crystal	space group	system	method	remark	cell volume per atom [A^3/atom]	experimental value
ordered Sr$_{1.75}$Ca$_{0.25}$N	R3m, no. 160	-	PET-MAD-S 1.6 (machine-learned potential)	-	29	-
In4NAs3	P3m1	at 4.5 GPa	PBEsol	-	23	-
BaPbCl4	P4/mmm	-	r2SCAN	-	31	-
Pt5GaP	P4/mmm	-3% uniaxial strain along [110]	PBEsol	-	15	-
SrAu5	F-43m	-	HSE06	-	21	SrAu5 (P6/mmm): volume = 21.10 Å³/atom (diffraction)
ScNi2Al	P63/mmc	-	r2SCAN	-	14	-
Sc2O2ClBr	P4mm	-	HSE06	-	19	-
SrZn2P2	P-3m1	at 3 GPa	PET-MAD-S 1.6 (machine-learned potential)	-	20	-
ordered SrZn$_{0.5}$Cd$_{1.5}$GeSi	C2, no. 5	-	r2SCAN	-	22	-
ordered KNa$_{0.25}$Li$_{0.75}$S$_{0.5}$Se$_{0.5}$	Fmm2, no. 42	-	PBEsol	-	24	-
CaIr$_{2}$SiGe	I4mm, no. 107	-	HSE06	-	17	-
TaNi$_{3}$	Fmmm, no. 69	-	HISS	-	12	TaNi3 (Pmmn): volume = 12.34 Å³/atom (diffraction)
ZrAgAl$_{2}$	P4/mmm, no. 123	-	SCAN+rVV10	-	17	-
Ta$_{2}$MoN$_{3}$	R32, no. 155	-	HSE12s	-	10	-
Ti$_{3}$O	Cmmm, no. 65	-	optPBE-vdW	-	14	Ti3O (P-31c): volume = 13.72 Å³/atom (diffraction)
Rh$_{3}$Cu$_{6}$In$_{2}$Sn	C2/m, no. 12	-	r²SCAN+D3(BJ)-ATM	-	14	-
ordered Cd$_{0.5}$Mg$_{0.5}$S$_{0.75}$Se$_{0.25}$	Pmm2, no. 25	-	optPBE-vdW	-	26	-
PtCuPS$_{2}$	Cmc2$_{1}$, no. 36	-	HSE06	-	17	-
RhBiSe	P213	-	r²SCAN+rVV10	-	21	-
Sr$_{2}$CrNbO$_{6}$	C2/m, no. 12	ε_[010] = +3%, uniaxial	r2SCAN	not the ground state	12	-
TiTa$_{4}$	R$\bar{3}$m, no. 166	-	PBEsol	-	17	-
ordered CuIn$_{0.5}$Al$_{0.5}$S$_{2}$	I$\bar{4}$2m, no. 121	ε_[001] = -1.5%, uniaxial	HISS	-	20	-
Sc$_{6}$AlN$_{7}$	Immm, no. 71	-0.8% (001) biaxial strain	PBEsol	-	11	-
Rb$_{5}$LiO$_{6}$	Imm2, no. 44	-	PBEsol	-	21	-
barium tin tungsten oxide BaSnWO₆	P312	-	LDA+U	-	15	-
Cr$_{2}$SiMoC$_{4}$	P3m1, no. 156	-	PET-OMat-S (machine-learned potential)	-	11	-
ZrVBr$_{6}$	P$\bar{3}$1m, no. 162	at 4.5 GPa	r²SCAN+D3(BJ)	-	25	-
TaMo5	P-3m1	-	TPSS	-	16	-
ordered AlP$_{0.6}$As$_{0.4}$	Imm2, no. 44	-	r2SCAN	-	21	-
CaWF$_{6}$	Fm$\bar{3}$m, no. 225	-	MS-PBEl	-	19	-
cubic K$_{2}$LiAlH$_{6}$	-	-	PBEsol	-	11	-
Hf$_{2}$ZrN	Cmmm, no. 65	-	rMS-RPBEl	-	18	-